Computed values

crystal; space group; system; functional; remark; result; observed
actinium platinum iodide AcPtI; -; neutral Ac monovacancy in a sheet, supercell size: 24 atoms; r²SCAN; -; "calculated widest gap in the density of states around EF 0.850 eV; calculated energy separation between the highest filled and lowest empty states 0.000 eV"; -
monoclinic HfO₂; P2₁/c, No. 14; Mg-on-Hf substitution, 25% Mg doping; HSE12s; -; "calculated widest gap in the density of states around EF 2.785 eV; calculated energy separation between the highest filled and lowest empty states 1.908 eV; total spin moment ms of the cell 2 μ_B; maximum spin magnetic moment on a single atom 0.833 μ_B"; undoped HfO2 (monoclinic, P21/c): band gap 6.0 eV (approximate)
francium tin telluride FrSnTe₃; P1̄, No. 2; Pb-on-Sn substitution, 1/6 substitution; r2SCAN0; -; "calculated widest gap in the density of states around EF 2.050 eV; calculated energy separation between the highest filled and lowest empty states 2.050 eV"; -
Cd₂Zn₂Se₃Te; Pm, No. 6; -; CAM-B3LYP; -; "calculated widest gap in the density of states around EF 4.034 eV; calculated energy separation between the highest filled and lowest empty states 4.034 eV"; -
Bi3InO6; R-3; Tl substituting for In (site 2 of 2), 1 in 4; LDA; -; "calculated widest gap in the density of states around EF 1.845 eV; calculated energy separation between the highest filled and lowest empty states 1.845 eV"; -
K2S2O5; P21/m; -; r2SCAN+D3(BJ); -; "calculated widest gap in the density of states around EF 3.908 eV; calculated energy separation between the highest filled and lowest empty states 3.908 eV"; -
copper zinc indium sulfide Cu₂ZnIn₂S₅; P1, No. 1; Hg-on-In substitution (site 1 of 2), 1/8 substitution; r²SCAN; -; "calculated widest gap in the density of states around EF 0.423 eV; calculated energy separation between the highest filled and lowest empty states 0.000 eV"; -
actinium scandium oxide AcScO₃; Imma, No. 74; neutral antisite Ac on the Sc sublattice, supercell size: 30 atoms; r2SCANh; -; "calculated widest gap in the density of states around EF 5.090 eV; calculated energy separation between the highest filled and lowest empty states 5.090 eV"; -
ordered Cd₀.₇₅Zn₀.₂₅S; Pm, No. 6; Te-on-S substitution (site 1 of 8), 12.5% Te doping; r²SCAN; -; "calculated widest gap in the density of states around EF 0.743 eV; calculated energy separation between the highest filled and lowest empty states 0.743 eV"; -
Bi₃AsS₃; P2₁/m, No. 11; -; HSE06; -; "calculated widest gap in the density of states around EF 0.870 eV; calculated energy separation between the highest filled and lowest empty states 0.870 eV"; -
HgO; C2/c; Ag substituting for Hg, 1 in 18; MS0; -; "calculated widest gap in the density of states around EF 0.616 eV; calculated energy separation between the highest filled and lowest empty states 0.616 eV"; undoped HgO (Pnma): band gap 2.15 eV (300 K)
AgCuIn₂Se₂Te₂; C2, No. 5; -; TPSSh; -; "calculated widest gap in the density of states around EF 0.578 eV; calculated energy separation between the highest filled and lowest empty states 0.578 eV"; -
ordered Ge₀.₁₂₅Si₀.₈₇₅; P1, No. 1; neutral Ge interstitial, supercell size: 32 atoms; GFN1-xTB (tight binding); -; "calculated widest gap in the density of states around EF 0.375 eV; calculated energy separation between the highest filled and lowest empty states 0.000 eV"; -
Ba2VO4; P21/c; Br substituting for O (site 4 of 4), 1 in 16; HSE06; -; "calculated widest gap in the density of states around EF 2.455 eV; calculated energy separation between the highest filled and lowest empty states 2.455 eV; total spin moment ms of the cell 5 μ_B"; -
lutetium zirconium oxide Lu₄Zr₃O₁₂; P1, No. 1; -; r2SCAN+D3(BJ)-ATM; -; "calculated widest gap in the density of states around EF 4.671 eV; calculated energy separation between the highest filled and lowest empty states 4.671 eV"; -
CaH2O2; P-3m1; -; TASK; -; "calculated widest gap in the density of states around EF 7.059 eV; calculated energy separation between the highest filled and lowest empty states 7.059 eV"; -
copper iridium sulfide CuIrS₂; P2₁/m, No. 11; neutral S monovacancy (site 2 of 2), supercell size: 32 atoms; HSE06; -; "calculated widest gap in the density of states around EF 1.884 eV; calculated energy separation between the highest filled and lowest empty states 1.884 eV"; -
Cs₂ZrI₃Cl₃; Fmm2, No. 42; Te-on-Cl substitution (site 2 of 2), 16.7% Te doping; AM05; doubtful: it relaxed to a cell whose proportions differ from the given one's by over 8%; "calculated widest gap in the density of states around EF 1.087 eV; calculated energy separation between the highest filled and lowest empty states 0.000 eV"; -
barium strontium cadmium arsenide BaSrCdAs₂; Cmc2₁, No. 36; Si-on-As substitution (6-fold site), 1/12 substitution; HSE06; -; "calculated widest gap in the density of states around EF 1.057 eV; calculated energy separation between the highest filled and lowest empty states 0.000 eV"; -
ordered K₁.₅Na₁.₅Bi; P3m1, No. 156; Rb-on-K substitution (next to 4 Bi, 1 K and 6 Na), 1/12 substitution; HSE06; -; "calculated widest gap in the density of states around EF 0.327 eV; calculated energy separation between the highest filled and lowest empty states 0.327 eV"; -
NbSeO5; P1; neutral O vacancy (site 10 of 10), 28-atom cell; PBEsol; -; "calculated widest gap in the density of states around EF 2.646 eV; calculated energy separation between the highest filled and lowest empty states 2.646 eV"; -
GeS2; Pc; Ru substituting for Ge (site 5 of 6), 1 in 12; DD-r2SCANH; -; "calculated widest gap in the density of states around EF 2.539 eV; calculated energy separation between the highest filled and lowest empty states 2.539 eV"; undoped GeS2 (amorphous): optical gap 3.07 eV (298 K, Tauc gap)
indium sulfide InS; Pnnm, No. 58; Fe-on-S substitution, 1/16 substitution; HSE06; -; "calculated widest gap in the density of states around EF 1.111 eV; calculated energy separation between the highest filled and lowest empty states 1.111 eV; total spin moment ms of the cell 2 μ_B; maximum spin magnetic moment on a single atom 3.017 μ_B"; undoped InS (Pnnm): band gap 1.9 eV (single crystal, 300 K, optical measurements)
Hf₂TiSiC₄; P3m1, No. 156; -; DSH; -; "calculated widest gap in the density of states around EF 1.561 eV; calculated energy separation between the highest filled and lowest empty states 1.561 eV"; -